Ag (Fm-3m) was studied in r²SCAN, where its average volume per atom equals 17.3 Å^3/atom. Measurements on it find a volume of 17.05 Å³/atom (293 K, diffraction).
Ge3Si7 (Imm2) was studied in GGA-PBEsol, where its average volume per atom equals 20.9 Å^3/atom.
trigonal Ag6 Au1 Co5 (P3m1) was studied in EAM (force field), where its average volume per atom equals 14.7 Å^3/atom.
Within GGA-PBEsol, La2YAl3O9 (Cmmm) is found to have an average volume per atom of 10.5 Å^3/atom.
Within PET-MAD-S 1.6 (machine-learned potential), cubic C3 Ge1 Pb4 (P-43m) (-1.5% uniaxial strain along [110]) is found to have an average volume per atom of 21.8 Å^3/atom.
orthorhombic La1 N2 O1 Ta1 (Fmmm) (+1% uniaxial strain along [010]) was studied in r²SCAN, where its average volume per atom equals 13.2 Å^3/atom.
Within LDA, orthorhombic ordered InP0.25As0.75 (Amm2) is found to have an average volume per atom of 27.2 Å^3/atom.
Within GFN1-xTB (tight binding), GeSi2 (P3m1) is found to have an average volume per atom of 22.8 Å^3/atom.